DFT results

NaLa2TlSe3S in C2/m, C2/m order with 50% unlike pairs
functional: vdW-DF2
remark: doubtful: it includes the strain energy of another functional's geometry
E − E(Pm ordering): 10.45 meV/atom

C20H20S2 in P-1
functional: SCC-DFTB+LJ (tight binding)
remark: doubtful
CBM effective mass: 7.48 m0

Nb4Mn4Ni4Tl3Ga in P-43m
functional: PBEsol
remark: not the ground state; without LO-TO splitting
top zone-centre optical mode: 228 cm-1

ordered Hf0.5Zr0.5Si2C3 in Cm, +2% biaxial strain in the (001) plane, other dimensions held
functional: PBEsol
CBM effective mass: 0.32 m0

ordered Ga0.75Al0.25Sb in Cm
functional: LDA
average volume per atom: 27.9 Å³ per atom

O2ClF in Cc
functional: TASK
hole effective mass (harmonic mean over directions): 4.320 m0

HfPtSi in P-62m
functional: PBEsol
ΔH_f: -1.12 eV/atom

MgIn2S4 in P6_3mc, -1% uniaxial strain along [1-100]
functional: r2SCAN+D3(BJ)
lattice parameter a: 3.944 Å
cell parameter along the c axis: 24.00 Å
mass density: 3.899 g/cm³
average distance from each atom to its closest neighbor: 2.469 Å
minimum distance from Mg to its nearest neighbors: 2.360 Å
longest center-to-vertex distance in the Mg coordination polyhedron: 2.606 Å
observed: unstrained MgIn2S4 (spinel, Fd-3m): density 4.132 g/cm³ (X-ray density)

Sc2MoO6 in I-42m
functional: PBEsol
ΔH_f: -2.89 eV/atom

C5H5ClISb in P21/m
functional: DD-r2SCANH
calculated energy gap: 2.94 eV

TiNbSi4 in C2/m, +3% biaxial strain in the (001) plane, other dimensions held
functional: r2SCAN
average distance from each atom to its closest neighbor: 2.528 Å
minimum distance from Ti to its nearest neighbors: 2.640 Å
longest center-to-vertex distance in the Ti coordination polyhedron: 2.944 Å

ordered Pb2ZnS1.5Se1.5 in C2/m
functional: r2SCAN
hole effective mass (harmonic mean over directions): 0.228 m0

MoPd in Pmma, +4.5% biaxial strain in the (100) plane
functional: TPSS
mean density of states in a window of roughly ±0.2 eV centred on E_F: 0.885 states/eV per atom
mean Fermi velocity ⟨v_F⟩: 3.341 10⁵ m/s

V2TaC2 in C2/c, on the lattice of Zr2TaC2
functional: WC
mean density of states in a window of roughly ±0.2 eV centred on E_F: 0.703 states/eV per atom
spin polarisation of the electronic states near the Fermi level: 25.03 %
maximum site-projected spin moment: 1.075 μ_B

MnAsS4 in C2/m, spins up-up-down
functional: OFR2
magnetization M: 0.12 μB/atom

C18H10Cl2O2Se2 in P-1, at 2 GPa
functional: r2SCAN+D3(BJ)
lattice parameter a: 3.669 Å
unit-cell parameter b: 8.560 Å
cell parameter along the c axis: 11.06 Å
mass density: 2.337 g/cm³
average distance from each atom to its closest neighbor: 1.273 Å
minimum distance from Cl to its nearest neighbors: 1.734 Å

Zr2SnS4Te2 in Cm
functional: r2SCAN+rVV10
mass density: 4.629 g/cm³
average distance from each atom to its closest neighbor: 2.627 Å
lattice parameter a: 15.34 Å
unit-cell parameter b: 3.710 Å
cell parameter along the c axis: 9.072 Å
lattice parameter β (conventional cell): 107.9 deg

CdZnGeSe4 in I-4, -1.5% biaxial strain in the (001) plane
functional: TPSS
calculated lowest direct bandgap: 1.106 eV

ordered Ag4Al1.5Ga1.5 in Pm, Pm order with 42% unlike pairs
functional: r2SCAN+D4+SOC
remark: doubtful: it includes the strain energy of another functional's geometry
ΔH_f: 0.00 eV/atom

Zr5Te4 in I4/m, -0.8% biaxial strain in the (001) plane
functional: r2SCAN
(001) out-of-plane strain: 0.619 %

Cs2SiF6 in Fm-3m
functional: LDA
average volume per atom: 17.8 Å³ per atom
observed: volume 19.52 Å³/atom (diffraction)

antifluorite Li2Se
functional: optB88-vdW
bulk modulus K: 35 GPa

Ta2SnS2Se4 in P3m1
functional: MS0
mean density of states in a window of roughly ±0.2 eV centred on E_F: 0.523 states/eV per atom

PdSn3 in Cmce, +2% biaxial strain in the (100) plane
functional: r2SCAN
longest center-to-vertex distance in the Pd coordination polyhedron: 2.939 Å
(100) out-of-plane strain: -1.630 %

Mn2Co3Al in Cmmm, -1% uniaxial strain along [001]
functional: PBEsol
longest center-to-vertex distance in the Al coordination polyhedron: 2.813 Å
mean lateral strain ε_lat: 0.365 %

SrPdIrAl5 in Imm2
functional: HLE17
mean density of states in a window of roughly ±0.2 eV centred on E_F: 0.401 states/eV per atom

Lu2ZrTaN4 in P2/m
functional: SevenNet-0 (machine-learned potential)
average volume per atom: 12.2 Å³ per atom

Cs2NiRhS4 in P2/c, -3% uniaxial strain along [010]
functional: HSE06
average volume per atom: 21.8 Å³ per atom

In4BP4Sb in Imm2
functional: GAM
average volume per atom: 24.7 Å³ per atom

Co2Pd6Ni in Fmmm, +1.5% biaxial strain in the (001) plane
functional: EAM (force field)
average volume per atom: 13.8 Å³ per atom

Y5Ga4 in C2/m, on the lattice of La5Ga4
functional: LDA
mean density of states in a window of roughly ±0.2 eV centred on E_F: 0.901 states/eV per atom

FeCu3F7 in Cmmm
functional: r2SCAN
remark: doubtful: the cells may be in different spin or electronic states, so their differences needn't come from the stated change
mean density of states in a window of roughly ±0.4 eV centred on E_F: 0.453 states/eV per atom
spin polarisation of the electronic states near the Fermi level: -98.63 %
maximum site-projected spin moment: 4.109 μ_B